reedmergnerite (NaSi3BO8); vdW-DF-cx; shear modulus of a randomly oriented polycrystal: 46.3 GPa; polycrystalline elastic modulus E: 114 GPa; polycrystalline Poisson's ratio ν: 0.230; elastic modulus C11: 210 GPa; elastic modulus C12: 10.3 GPa; elastic modulus C13: 47.3 GPa
Ti3SiC2 MAX phase; MS2; shear modulus of a randomly oriented polycrystal: 152 GPa; polycrystalline elastic modulus E: 363 GPa; polycrystalline Poisson's ratio ν: 0.193; elastic modulus C11: 391 GPa; elastic modulus C12: 91.1 GPa; elastic modulus C13: 107 GPa; vs observed: shear modulus = 138 GPa (speed of sound), Young's modulus = 310 GPa (ceramic), Poisson's ratio = 0.2 (polycrystal)
LuMnO3 (P63cm); LAK; shear modulus of a randomly oriented polycrystal: 82.8 GPa; polycrystalline elastic modulus E: 215 GPa; polycrystalline Poisson's ratio ν: 0.301; elastic modulus C11: 248 GPa; elastic modulus C12: 123 GPa; elastic modulus C13: 136 GPa
LiYF4 (I41/a); rev-vdW-DF2; shear modulus of a randomly oriented polycrystal: 32.6 GPa; polycrystalline elastic modulus E: 86.5 GPa; polycrystalline Poisson's ratio ν: 0.326; elastic modulus C11: 119 GPa; elastic modulus C12: 55.8 GPa; elastic modulus C13: 60.6 GPa; vs observed: shear modulus = 32 GPa, Young's modulus = 75.8 GPa (tetragonal), Poisson's ratio = 0.33 (tetragonal), C11 = 121 GPa (single crystal), C12 = 60.9 GPa (ultrasonic), C13 = 52.6 GPa (tetragonal, single crystal, 298 K)
rock-salt NaBr (Fm-3m); r2SCAN+rVV10; shear modulus of a randomly oriented polycrystal: 14.6 GPa; polycrystalline elastic modulus E: 36.5 GPa; polycrystalline Poisson's ratio ν: 0.251; elastic modulus C11: 53.6 GPa; elastic modulus C12: 9.7 GPa; elastic modulus C13: 9.7 GPa; vs observed: shear modulus = 11.6 GPa, Young's modulus = 29 GPa, Poisson's ratio = 0.26 (cubic, 293 K, polycrystal average from single-crystal data), C11 = 39.7 GPa (NaCl type, single crystal, 298 K), C12 = 9.7 GPa (rock-salt, single crystal, 293 K)
θ-CuAl2 (I4/mcm); AM05; shear modulus of a randomly oriented polycrystal: 45.7 GPa; polycrystalline elastic modulus E: 121 GPa; polycrystalline Poisson's ratio ν: 0.319; elastic modulus C11: 191 GPa; elastic modulus C12: 75.1 GPa; elastic modulus C13: 63.7 GPa; vs observed: shear modulus = 41.4 GPa (4.2 K, ultrasonic pulse-echo), Young's modulus = 109.9 GPa (theta phase, 4.2 K, pulse-echo-overlap ultrasound), Poisson's ratio = 0.34
CoPdO2 delafossite; revTPSS; shear modulus of a randomly oriented polycrystal: 84.9 GPa; polycrystalline elastic modulus E: 226 GPa; polycrystalline Poisson's ratio ν: 0.333; elastic modulus C11: 329 GPa; elastic modulus C12: 132 GPa; elastic modulus C13: 151 GPa
LaRu4Sb12 (Im-3); revPBE+D3; shear modulus of a randomly oriented polycrystal: 54.3 GPa; polycrystalline elastic modulus E: 140 GPa; polycrystalline Poisson's ratio ν: 0.289; elastic modulus C11: 219 GPa; elastic modulus C12: 56.5 GPa; elastic modulus C13: 56.5 GPa; vs observed: C11 = 167.6 GPa (single crystal, 77 K, ultrasound)